Experimentally, unstrained BaRuO3 (9-layer polytype, R-3m) has a highest zone-centre phonon of 625 cm⁻¹ (single crystal, 300 K, Raman scattering). With PET-MAD-S 1.6 (machine-learned potential), we obtain for nine-layer rhombohedral barium ruthenate (under uniaxial strain of +0.8% in the [0001] direction) (remark: without LO-TO splitting) a top zone-centre optical mode of 612 cm-1.
With GFN1-xTB (tight binding), we obtain for trigonal Sn₃Ge₈Si (space group P3m1) (under +6.75% shear between [112̄0] and [0001]) (remark: without LO-TO splitting) a top zone-centre optical mode of 318 cm-1.
Calculations on beta-HfMo2O8 (space group C2/c) (+2% biaxial strain in the (001) plane, other dimensions held) with PET-MAD-S 1.6 (machine-learned potential) (remark: without LO-TO splitting) yield a top zone-centre optical mode of 974 cm-1.
With MACE-MPA-0 (machine-learned potential), we obtain for rhombohedral ZnCdMg₂O₄ (space group R3̄m) (remark: without LO-TO splitting) a top zone-centre optical mode of 558 cm-1.
With GGA-PBEsol, we obtain for orthorhombic MgSrBaTe₃ (space group Cmcm) (in the BaCaMgTe₃ lattice) (remark: without LO-TO splitting) a top zone-centre optical mode of 270 cm-1.
Calculations on Zr2Ti2PbSb (space group I4mm) with MACE-MPA-0 (machine-learned potential) (remark: without LO-TO splitting) yield a top zone-centre optical mode of 241 cm-1.
Calculations on orthorhombic AlCuNi₂ (space group Pmmm) with PET-OMAD-S (machine-learned potential) (remark: without LO-TO splitting) yield a top zone-centre optical mode of 337 cm-1.
Calculations on monoclinic ZnHg₂Cd₂Se₅ (space group Cm) (under biaxial strain of -0.75% in the (001) plane) with Stillinger-Weber (force field) (remark: without LO-TO splitting) yield a top zone-centre optical mode of 306 cm-1.
With r²SCAN, we obtain for tetragonal GaInLi₂Se₄ (space group I4̄) (at a pressure of 8 GPa) (remark: without LO-TO splitting) a top zone-centre optical mode of 493 cm-1.
Calculations on monoclinic Ti₂ZrHfSi₂ (space group Cm) with GGA-PBEsol (remark: without LO-TO splitting) yield a top zone-centre optical mode of 397 cm-1.
Calculations on tetragonal NiWTi₂ (space group P4/mmm) with GGA-PBEsol (remark: without LO-TO splitting) yield a top zone-centre optical mode of 306 cm-1.
With HSE, we obtain for Ba2HfO4 (space group Pbam) (remark: without LO-TO splitting) a top zone-centre optical mode of 630 cm-1.